{"compound": "C1b MnNiSb", "system": "transition: Curie", "method": "PBE linear response, Monte Carlo", "Curie temperature from linear-response exchange parameters [K]": 1020, "observed": "Curie temperature 730 K (roughly)"}
{"compound": "tetragonal MgFeCrO4", "space_group": "No. 91", "system": "transition: Curie", "method": "r2SCAN linear response, Monte Carlo", "Curie temperature from linear-response exchange parameters [K]": 391, "observed": "MgFeCrO4 (spinel, Fd-3m): Curie temperature 323 K (approximate; very weakly magnetic at room temperature)"}
{"compound": "trigonal Fe2Ir", "space_group": "No. 164", "system": "transition: Curie", "method": "r2SCAN linear response, Monte Carlo", "Curie temperature from linear-response exchange parameters [K]": 1328}
{"compound": "tetragonal KMnCrSe2", "space_group": "No. 119", "system": "transition: Curie", "method": "r2SCAN linear response, Monte Carlo", "Curie temperature from linear-response exchange parameters [K]": 662}